Calculations on KBa6TaSi6F42 in No. 148 with HSE06 yield a calculated band gap with SOC of 6.85 eV.
Calculations on RbMgBO3 in No. 14 with r2SCAN yield an enthalpy of formation of -2.60 eV per atom.
Calculations on Bi3Fe5O12 in Ia-3d with r2SCAN yield an average volume per atom of 12.5 A^3/atom.
With r2SCAN, we obtain for Cs2Cu4TiMoTe4Se4 in No. 5 a density ρ of 4.67 g/cc, a ΔE vs. competing phases of 34 meV/atom and an E_coh per atom of 3.60 eV per atom.
With HSE06, we obtain for B1 MgS an average volume per atom of 17.5 A^3/atom. Experiment gives it a volume of 17.61 Å³/atom (diffraction).
Calculations on ZnGe2I6 in No. 8 with r2SCAN yield an enthalpy of formation of -0.40 eV per atom.
Calculations on Nb2FeAl3 in No. 63 with r2SCAN yield an average volume per atom of 15.1 A^3/atom.
Calculations on Ca10V6O25 in No. 1 with r2SCAN yield a density ρ of 3.24 g/cc, a ΔE vs. competing phases of -14 meV/atom and an E_coh per atom of 6.02 eV per atom.
With r2SCAN, we obtain for Ni3Cd2Ga2 in I4/mmm a net magnetic moment μ of 0.00 Bohr magnetons per atom.
With r2SCAN, we obtain for Co16Al15B in No. 2 a density ρ of 6.34 g/cc, an E_coh per atom of 4.71 eV per atom and a N(E_F) of 0.204 per eV per atom.
Calculations on the neutral Va_S defect in Sr4SmAsS4 in No. 87 (S-rich) with r2SCAN+rVV10 yield a ΔE_f of 5.36 eV.
With HSE06, we obtain for LiGeB6 in Cmce a HSE06 bulk modulus of 165 GPa, an elastic shear modulus μ at the HSE06 level of 141 GPa and an elastic modulus E at the HSE06 level of 329 GPa.
With r2SCAN, we obtain for Sr2Ni3 in R-3m an enthalpy of formation of -0.05 eV per atom.
Calculations on PaBO4 in I41/a with r2SCAN yield an enthalpy of formation of -3.15 eV per atom.
Calculations on In in Cmcm with r2SCAN+rVV10 (remark: with most of the surface rearranged) yield an area-weighted mean surface energy from the Wulff construction of 0.59 J/m2, a Wulff shape flatness of 1.04, an elongation of the equilibrium crystal habit of 1.01, a Wadell sphericity of the Wulff polyhedron of 0.97 and an energy of formation for a particle 5 nanometres in size of 0.127 eV per atom. When In (I4/mmm) is measured, the mean surface energy is 0.6 J/m².
Calculations on Cd2SiTe4 in No. 82 with r2SCAN+rVV10 yield a shear modulus of 17 GPa and a Young's modulus of elasticity of 43 GPa.
With r2SCAN+rVV10, we obtain for Y3IrO6 (21-31) in No. 148 (remark: may be polar) a surface energy per unit area of 1.52 J/m2.
With r2SCAN, we obtain for LiMg2Zn3Be3ScSe10 in Pm an enthalpy of formation of -1.13 eV per atom.
With r2SCAN, we obtain for Li2La5Y3Si6O24(O2) in P3 a shear modulus of 41 GPa and a Young's modulus of elasticity of 109 GPa.
With r2SCAN+rVV10, we obtain for ScGeCl in No. 129 a density ρ of 4.55 g/cc, a ΔE vs. competing phases of 110 meV/atom, an E_coh per atom of 4.61 eV per atom and a N(E_F) of 0.20 per eV per atom.
Calculations on Sr6Bi2Se3 in No. 12 with r2SCAN yield an enthalpy of formation of -1.68 eV per atom.
With r2SCAN+rVV10, we obtain for Cs7AsTe2 in P2/m a bulk modulus of 12 GPa.
Calculations on Rb3GdMgHfO6 in No. 188 with r2SCANh yield an enthalpy of formation of -2.72 eV per atom.
Calculations on MnFeNi4Rh2 in No. 99 with r2SCAN yield a shear modulus of 103 GPa and a Young's modulus of elasticity of 265 GPa.
Calculations on W9Tc11Zn3Si37 in No. 99 with r2SCAN yield a shear modulus of 171 GPa and a Young's modulus of elasticity of 409 GPa.
With PBEsol, we obtain for Zr15WO9N16 in No. 146 a net magnetic moment μ of 0.00 Bohr magnetons per atom.
Calculations on Sm2Th2UO10 in R-3m with r2SCAN yield an enthalpy of formation of -3.88 eV per atom.
With r2SCAN, we obtain for Zr16TlPbC8Te6 in No. 38 a net magnetic moment μ of 0.00 Bohr magnetons per atom.
Calculations on Zn4PSeSCl (230) in No. 7 with r2SCAN (remark: perhaps lowered by a distortion) yield a surface energy per unit area of 0.42 J/m2.
With PBEsol, we obtain for CsTaTeO6 in No. 91 a calculated energy gap of 1.97 eV.
Calculations on the neutral Va_Bi defect in tetradymite-type Bi2TeSe2 with r2SCAN+rVV10 yield a vacancy-induced change in total magnetic moment of 1 μB.
Calculations on Ta2Co3Al (11-23) in No. 194 with r2SCAN yield a surface energy per unit area of 2.78 J/m2.